Simulation summary

compound	symmetry	case	method	result	experimental value
Ca2SiSe2S2	Cc	-	r²SCAN+D3(BJ)	calculated band gap 3.22 eV	-
PdRb2OSe	Imm2	-	DFT (r2SCAN)	directionally averaged hole effective mass (harmonic mean) 1.451 m0	-
SrAgGe3	I4mm	-	DFT (r2SCAN)	density 6.254 g cm⁻³; average distance from each atom to its closest neighbor 2.770 Å; cell length a 4.588 Å; lattice parameter c 10.43 Å; average nearest-neighbor distance at the 5-coordinate Ag site 2.622 Å	-
ScLuGe2	Amm2	-	AM05	electronic DOS in a window of about ±0.2 eV centered on the Fermi energy 0.466 states/eV per atom; average electron speed at the Fermi level 4.919 10⁵ m/s	-
Ga3Ni2Pt	P4/mmm	-	BEEF-vdW	ΔEf -0.38 eV per atom	-
cubic zinc telluride	-	-	PET-OMat-S (machine-learned potential)	cell volume per atom 29.5 Å3/atom	volume 28.22 Å³/atom (diffraction)
Y2S2Te	P-3m1	-	DFT (LDA)	conduction-band effective mass 0.59 m0	-
AlBN2	P-4m2	biaxial ε∥ = +1%, (001) plane	DFT (r2SCAN)	cell volume per atom 8.1 Å3/atom	-
palladium monogermanide (PdGe)	P2_13	at a pressure of 10 GPa	hybrid DFT (HSE06)	lowest ω_opt(Γ) (< 0 if imaginary) 63.25 cm^-1	-
hexagonal diamond Si	P63/mmc	+3% biaxial strain in the (10-10) plane	QSGW	calculated band gap 0.73 eV	unstrained Si (4-layer polytype, P63/mmc): band gap 1.2 eV (optical transmission)
In2SnSTe2	P3m1	-	DFT-PBEsol	bulk modulus K 43 GPa	-
Pd2HfMg	Fm-3m	biaxial ε∥ = +2%, (111) plane	LAK	cell volume per atom 18.1 Å3/atom	-
MgCaTe2	R-3m	biaxial ε∥ = -2.4%, (0001) plane	DFT (r2SCAN)	relative change in the (0001) interplanar spacing 1.637 %	-
Al3Zr3Si2C4	P-3m1	-	r²SCAN+SOC	electronic DOS in a window of about ±0.4 eV centered on the Fermi energy 0.235 states/eV per atom	-
sodium tellurate (Na2TeO4)	I-42m	-	SevenNet-0+D3(BJ) (machine-learned potential)	bulk modulus K 22 GPa	-
Ni4CoFeMn6	I4/mmm	-	DFT (r2SCAN)	ΔEf -0.21 eV per atom	-